{"compound": "Fe2CoGa4", "space_group": "#139", "method": "OFR2", "remark": "doubtful: it includes the strain energy of another functional's geometry", "formation energy [eV per atom]": -0.14}
{"compound": "Ta2V2GeSi", "space_group": "P4mm", "method": "DFT (LDA)", "remark": "doubtful: it includes the strain energy of another functional's geometry", "formation energy [eV per atom]": -0.50}
{"compound": "Ga3AsSb2", "space_group": "#22", "method": "WC", "remark": "doubtful: it includes the strain energy of another functional's geometry", "formation energy [eV per atom]": 0.02}
{"compound": "LaScAg2Cd2P4", "space_group": "P3m1", "system": "2 + 2 superlattice", "method": "DFT-HSE06", "formation energy [eV per atom]": -0.70}
{"compound": "Hf2SiGeO8", "space_group": "#119", "system": "1:1 superlattice", "method": "DFT-r2SCAN", "formation energy [eV per atom]": -3.20}
{"compound": "HfTaTeSSe2", "space_group": "#6", "system": "1:1 superlattice", "method": "DFT (LDA)", "remark": "doubtful: it includes the strain energy of another functional's geometry", "formation energy [eV per atom]": -0.99}
{"compound": "SrRhNiBiSb", "space_group": "P4/nmm", "system": "1 + 1 superlattice", "method": "TPSS", "remark": "doubtful: it includes the strain energy of another functional's geometry", "formation energy [eV per atom]": -0.49}
{"compound": "A15 V3Pd", "method": "DFT-PBEsol", "formation energy [eV per atom]": -0.16}
{"compound": "Ba6S5", "space_group": "#12", "method": "DFT-r2SCAN", "formation energy [eV per atom]": -2.17}
{"compound": "L21 MnCo2Al", "method": "WC", "formation energy [eV per atom]": -0.35, "experiment": "MnCo2Al (alloy, Pm-3m): formation enthalpy = -110.4 kJ/mol (298 K, high-temperature direct synthesis calorimetry)"}
{"compound": "PrFeSi2", "space_group": "#63", "method": "DFT-PBEsol", "formation energy [eV per atom]": -0.74}
{"compound": "PtRhCo8", "space_group": "#11", "system": "2:2 superlattice", "method": "SOGGA", "remark": "doubtful: it includes the strain energy of another functional's geometry", "formation energy [eV per atom]": 0.02}
{"compound": "CaYS2", "space_group": "#123", "method": "DFT-PBEsol", "formation energy [eV per atom]": -2.18}
{"compound": "vanadium monoboride", "space_group": "#62", "method": "PET-MAD-S 1.6 (machine-learned potential)", "formation energy [eV per atom]": -0.91, "experiment": "VB (Cmcm): formation enthalpy = -138.49 kJ/mol (298 K)"}
{"compound": "Co4CuAg", "space_group": "P4/mmm", "system": "1 + 1 superlattice", "method": "OFR2", "remark": "doubtful: it includes the strain energy of another functional's geometry", "formation energy [eV per atom]": 0.21}
{"compound": "SiGeSe2S2", "space_group": "#1", "system": "1:1 superlattice", "method": "r2SCAN+D3(BJ)", "formation energy [eV per atom]": -0.52}